{"formula": "Mg3Sc4Cu", "sg": "P4/mmm", "case": "neutral Mg vacancy (12-fold site), 32-atom cell", "xc": "r2SCAN meta-GGA", "density of states within about 0.4 eV of the Fermi energy [states/eV per atom]": 0.992}
{"formula": "ordered Mg0.75Zn0.25O", "sg": "Imm2", "case": "(100) face, 5.2 Å film", "xc": "mBEEF", "valence band maximum below the vacuum level [eV]": 5.49}
{"formula": "AuCuCs2I6", "sg": "I4/mmm", "case": "(100) face, 16.1 Å film", "xc": "r2SCAN meta-GGA", "valence band maximum below the vacuum level [eV]": 5.88}
{"formula": "SnGeBi2Te5", "sg": "R3m", "case": "Cl atom occupying a Te lattice site (Cl_Te) (next to 6 Bi), 1 in 20", "xc": "r²SCAN+rVV10", "lattice parameter along the a axis [Å]": 4.301, "lattice parameter c [Å]": 55.20, "mean dopant–neighbour distance over the 6 closest atoms [Å]": 3.228, "relative variation of the volume per atom [%]": -0.753}
{"formula": "Ca2RbCl5", "sg": "Immm", "xc": "r2SCAN meta-GGA", "ΔEf [eV/atom]": -2.62}
{"formula": "Zr3N", "sg": "R-3c", "case": "neutral Zr vacancy, 32-atom cell, N-rich", "xc": "MS0", "remark": "doubtful: it includes the strain energy of another functional's geometry", "ΔEf [eV]": 2.29}
{"formula": "Pt3HfSe8", "sg": "C2/m", "xc": "HSE06+D3", "calculated band-gap energy [eV]": 0.80}
{"formula": "rhombohedral NiLaO3", "case": "Fe atom occupying a Ni lattice site (Fe_Ni), 1 in 8", "xc": "DFT (PBEsol)", "density of states within about 0.4 eV of the Fermi energy [states/eV per atom]": 0.367, "DOS spin polarization near EF [%]": -25.90, "M_tot per cell [Bohr magnetons]": 5.745, "maximum site-projected spin moment [Bohr magnetons]": 2.635}
{"formula": "SrRuSn3", "sg": "I4mm", "case": "Al substituting for Sn (6-fold site), 1 in 15", "xc": "PET-MAD-S 1.6 (machine-learned potential)", "substitution energy E_sub [eV]": -0.02}
{"formula": "Hf2Ta2WC5", "sg": "R-3m", "case": "Mo substituting for W, 1 in 4", "xc": "SevenNet-l3i5 (machine-learned potential)", "substitution energy E_sub [eV]": -0.38}
{"formula": "GaPtCoTi", "case": "(100) film, about 10 Å thick, with In for the outermost Ga", "xc": "HSE06 hybrid DFT", "density of states within about 0.2 eV of the Fermi energy [states/eV per atom]": 0.473}
{"formula": "CaAuAl2", "sg": "Cmcm", "case": "(001) surface, 7.0 Å film", "xc": "HSE06 hybrid DFT", "work function [eV]": 3.99}
{"formula": "Ga7PSb6", "sg": "P1", "case": "neutral Ga vacancy (site 6 of 7), 28-atom cell, from the pure elements", "xc": "HSE06 hybrid DFT", "remark": "doubtful: it includes the strain energy of another functional's geometry", "ΔEf [eV]": 2.83}
{"formula": "ZrVTe4", "case": "sheet", "xc": "HSE06 hybrid DFT", "density of states within about 0.4 eV of the Fermi energy [states/eV per atom]": 0.234, "DOS spin polarization near EF [%]": 29.69, "maximum site-projected spin moment [Bohr magnetons]": 1.960}
{"formula": "TiPd6In", "sg": "P4/mmm", "case": "neutral Pd vacancy (next to 2 In, 8 Pd and 2 Ti), 32-atom cell", "xc": "DFT (PBEsol)", "density of states within about 0.4 eV of the Fermi energy [states/eV per atom]": 0.481}
{"formula": "HgCd2Se2Te", "sg": "Imm2", "xc": "HSE12+SOC", "calculated minimum direct band gap [eV]": 0.770, "hole eff. mass (directional harmonic avg.) [mₑ]": 0.155}
{"formula": "PdRb2F3Br", "sg": "Amm2", "case": "(110) face, 9.0 Å film", "xc": "r2SCAN meta-GGA", "remark": "doubtful: the cells may differ in a second way, such as a distortion that only some of them made, so their differences needn't come from the stated change", "specific surface energy [J m-2]": 0.27}
{"formula": "Sc4C2Bi", "sg": "R-3m", "case": "Ge atom occupying a Bi lattice site (Ge_Bi), 1 in 4", "xc": "PET-MAD-S 1.6 (machine-learned potential)", "substitution energy E_sub [eV]": 0.01}
{"formula": "Zn6Zr2Sc", "sg": "P6/mmm", "case": "(10-10) face, 6.4 Å film", "xc": "DFT (PBEsol)", "density of states within about 0.2 eV of the Fermi energy [states/eV per atom]": 0.921}
{"formula": "RhYPO", "sg": "P4/nmm", "xc": "WC", "density of states within about 0.2 eV of the Fermi energy [states/eV per atom]": 0.511}
{"formula": "Sr5AgZn4", "sg": "P4/mmm", "xc": "HSE06 hybrid DFT", "remark": "doubtful: it includes the strain energy of another functional's geometry", "ΔEf [eV/atom]": -0.15}
{"formula": "ordered GaSe0.5S0.5", "case": "neutral Se antisite on the Ga site (Se_Ga) (next to 1 Ga, 1 S and 2 Se) in a sheet, 32-atom cell", "xc": "DFT (PBEsol)", "M_tot per cell [Bohr magnetons]": 1, "maximum site-projected spin moment [Bohr magnetons]": 0.327}
{"formula": "Zn2CoMn", "sg": "I4/mmm", "xc": "SevenNet-l3i5 (machine-learned potential)", "remark": "doubtful: it relaxed to a cell whose proportions differ from the given one's by over 8%", "second-order elastic constant C44 [GPa]": 86.54, "Hill-averaged Poisson ratio": 0.355, "longitudinal acoustic velocity (polycrystalline average) [km/s]": 5.191, "shear sound speed (polycrystalline) [km/s]": 2.464, "θD from the mean sound velocity [K]": 352.6}
{"formula": "MoV2Si", "sg": "Ama2", "xc": "r²SCAN+SOC", "density of states within about 0.4 eV of the Fermi energy [states/eV per atom]": 0.772}
{"formula": "wolframite-type gallium orthotantalate", "case": "(010) face, 5.6 Å film", "xc": "r²SCAN+rVV10", "remark": "doubtful: the cells may differ in a second way, such as a distortion that only some of them made, so their differences needn't come from the stated change", "E_vac − E_CBM [eV]": 3.52}
{"formula": "ordered GaTe0.5Se0.5", "sg": "P6_3mc", "case": "sheet, 3 layers", "xc": "HSE06+D3", "calculated minimum direct band gap [eV]": 1.424, "hole eff. mass (directional harmonic avg.) [mₑ]": 0.203, "observed": "GaTe0.5Se0.5 (alloy, monoclinic, C2/m): band gap 1.8 eV (nanostructure, photoluminescence)"}
{"formula": "inverse Heusler GaCoMn2", "case": "(110) face, 6.0 Å film", "xc": "DFT (PBEsol)", "remark": "doubtful", "calculated band-gap energy [eV]": 0.00, "observed": "bulk GaCoMn2 (F-43m): band gap 0 eV (metallic, no gap)"}
{"formula": "Ga2S2Te", "sg": "I4_1md", "case": "Mo atom occupying a Ga lattice site (Mo_Ga), 1 in 16", "xc": "HSE06 hybrid DFT", "lattice parameter along the a axis [Å]": 7.185, "lattice parameter c [Å]": 10.32, "relative variation of the volume per atom [%]": 1.044}
{"formula": "La8GeSe7", "sg": "I4/mmm", "case": "S substituting for Se (site 2 of 2), 1 in 14", "xc": "PET-MAD-S 1.6 (machine-learned potential)", "substitution energy E_sub [eV]": -0.27}
{"formula": "In3AuZr4", "sg": "P4/mmm", "xc": "PET-OMAD-S (machine-learned potential)", "Hill shear modulus [GPa]": 45.98, "isotropic Young's modulus in the Voigt–Reuss–Hill (VRH) scheme [GPa]": 120.0, "second-order elastic constant C11 [GPa]": 147.4, "second-order elastic constant C12 [GPa]": 74.48, "second-order elastic constant C13 [GPa]": 83.19, "second-order elastic constant C33 [GPa]": 145.9}
{"formula": "Ru2ZnCa7O12", "sg": "R32", "xc": "DFT (PBEsol)", "atomic volume [A^3/atom]": 12.2}
{"formula": "HfTe2Cl2", "sg": "C2/m", "case": "(110) surface, 10.7 Å film", "xc": "r2SCAN meta-GGA", "remark": "doubtful: it includes the strain energy of another functional's geometry", "specific surface energy [J m-2]": 0.05}